DySe2(111) slab (space group P4/nmm) / r²SCAN+rVV10 / surface energy: 0.64 J/m²
La2MgO6Sn (space group P21/c) / r²SCAN+rVV10 / volume: 12.8 Å³ per atom
beta-CdIn2Se4 (space group I-4) / G₀W₀@r²SCAN (with r²SCAN's spin-orbit coupling added) / computed least direct gap by G0W0 with spin-orbit coupling: 1.99 eV / computed excess of the least direct gap over the band gap by G0W0 with spin-orbit coupling: 0.00 eV
CaO8V3 (space group P21/m) / r²SCAN+U / volume: 14.4 Å³ per atom
Cu2KS4V (space group Ama2) / r²SCAN, without spin-orbit coupling, over all directions / mean electron mass: 4.53 electron masses
B16CdNb15 (space group Cmm2) / r²SCAN / volume: 11.5 Å³ per atom
Ca3Co2Ge3O12 (space group Ia-3d) / r²SCAN+U / density: 4.63 g/cm³ / energy above competing phases: 0 meV/atom
CaInPt (space group Pnma) / r²SCAN+rVV10 / volume: 22.1 Å³ per atom [expt.: volume = 22.16 Å³/atom (diffraction)]
Ta2Ni3Ge (space group P63/mmc) / r²SCAN / density: 12.80 g/cm³ / energy above competing phases: 27 meV/atom / cohesive energy: 5.99 eV/atom / states at Fermi level: 0.51 per eV per atom
O4S5U5 (space group I4/mmm) / r²SCAN / energy of formation: -2.71 eV per atom
Sr4CaO5 (space group I4/m) / r²SCAN+U ΔSCF, scaled to measurement / estimated energy of Ce³⁺'s lowest 4f-5d absorption: 2.50 eV
Cd16Hg15O16OsSe16 (space group P1) / r²SCAN / density: 7.88 g/cm³ / energy above competing phases: 164 meV/atom / cohesive energy: 2.45 eV/atom / states at Fermi level: 0.05 per eV per atom
WMoO4 (space group Cmmm) / r²SCAN+U / bulk modulus: 234 GPa
NaO6RuSr3 (space group R-3c) / r²SCAN / volume: 14.0 Å³ per atom [expt.: volume = 13.94 Å³/atom (diffraction)]
Fe7InN2 (space group Fm-3m) / r²SCAN / density: 7.78 g/cm³ / energy above competing phases: 80 meV/atom / cohesive energy: 4.46 eV/atom / states at Fermi level: 0.68 per eV per atom
InO6Y3 (space group R-3) / r²SCAN / depth of the self-trapped hole's level: 1.23 eV / hole self-trapping energy: 0.43 eV
CdMg2S3 (space group Fdd2) / r²SCAN+rVV10 / net moment: 0.00 μB per atom
CdP2Si chalcopyrite / HSE06 / complexity factor of the holes in HSE06: 1.0 / hole mass in HSE06, in the lightest direction: 0.31 mₑ / hole mass in HSE06, in the heaviest direction: 0.55 mₑ / least vertical distance from the holes' band to the next, near its edge, in HSE06: 0.20 eV / assured complexity factor of the holes in HSE06: 0.8 / assured density-of-states mass of the holes in HSE06: 0.42 mₑ
PbZn31O16Se16 (space group C2), (210) surface / r²SCAN / surface energy: 0.50 J/m²
ordered Hg0.5Cd0.5Te (space group P-4m2), mercury self-interstitial (Hg_i) / the study of a defect in DD-RSH-CAM (with r²SCAN+rVV10's lattice and size correction) / defect's donor level by DD-RSH-CAM, below the conduction-band bottom: 0.07 eV / defect's deepest level by DD-RSH-CAM, from the nearer band edge: 0.07 eV
Mg2ZnO3 (space group Immm), element: Zn, temperature: 2000, vacancies: 2 / PET-MAD, by classical dynamics (remark: an upper limit) / log10 of Zn's tracer diffusion coefficient (or its upper limit) at 2000 K with 2% of its sites empty, in dynamics under a universal potential: -6.92 cm²/s / log10 of Zn's ionic conductivity (or its upper limit) at 2000 K with 2% of its sites empty, in dynamics under a universal potential: -2.15 S/cm
Ag4CdGe2S7 (space group Cc) / r²SCAN / computed band gap: 1.13 eV
MnNb36Si23 (space group Pmm2) / GGA-PBEsol / density: 7.18 g/cm³ / energy above competing phases: 44 meV/atom / states at Fermi level: 0.61 per eV per atom
GaLa2Zn7 (space group P4mm) / r²SCAN / mean energy of a set of vacancies: 1.48 eV
NiGaAlO4 (space group Imma) / r²SCAN / largest atomic moment: 1.63 μB / magnetisation: 0.00 T / lead of parallel spins over the best other order: -12 meV per magnetic atom
AlPt3(111) slab (space group Pm-3m) / the study of adsorption in BEEF-vdW (on RPBE's structures) / spread of the adsorption energy of CO over BEEF-vdW's ensemble: 0.21 eV
CaCu5-type LaNi5 (space group P6/mmm) / r²SCAN+rVV10 / bulk modulus: 153 GPa [expt.: bulk modulus = 137.4 GPa (ultrasound)]
InO4V-I(001) slab, against: SiC / HSE06, as a correction to r²SCAN (remark: from the mean of two faces 0.8 eV apart) / ionisation energy by HSE06: 8.88 eV / electron affinity by HSE06: 4.20 eV
HgSn3SbP (space group Imm2) / r²SCAN+rVV10 / volume: 31.3 Å³ per atom
O7Sc2Ti2 (space group Fd-3m) / r²SCAN / bulk modulus: 211 GPa
AlMg3Sr2 (space group P63/mmc) / r²SCAN+rVV10 / bulk modulus: 32 GPa
ordered Ba0.5Sr0.5Hf0.5Zr0.5O3 (space group F-43m) / r²SCAN / bulk modulus: 161 GPa